| Crystal | Space group | Theory | Calculated bandgap [eV] | observed |
|---|---|---|---|---|
| NaSc3Ga4Hf2N10 | P3m1 | HSE06 | 0.00 | - |
| tetragonal Na5WSbS8 | P-4 | HSE06 | 2.76 | - |
| Al2SF4 | P42/n | r2SCAN | 4.97 | - |
| tetragonal ordered CdSn0.5Si0.5As2 | I-4 | r2SCAN+rVV10 | 0.58 | - |
| cubic Ru2AlSi | Fm-3m | r2SCAN | 0.00 | - |
| rhombohedral LiScTe2 | R-3m | G0W0 with spin-orbit coupling | 1.38 | - |
| orthorhombic MgSiN2 | Pna21 | r2SCAN | 4.80 | band gap 5.6 eV (wurtzite-type superstructure, orthorhombic, powder, X-ray absorption and emission spectroscopy) |
| rhombohedral barium cerate | R-3c | r2SCAN+U | 2.52 | BaCeO3 (Pnma): optical gap 3.1 eV (powder, onset of absorption edge, air-annealed, optical transmission) |
| pyrite-type SnN2 | - | HSE06 | 2.40 | - |
| CsTaF6 | R-3 | HSE06 | 8.68 | - |
| tetragonal LiZr2Pd2 | I4/mmm | r2SCAN | 0.00 | - |
| CuGe2N3 | Cmc21 | HSE06 | 1.44 | - |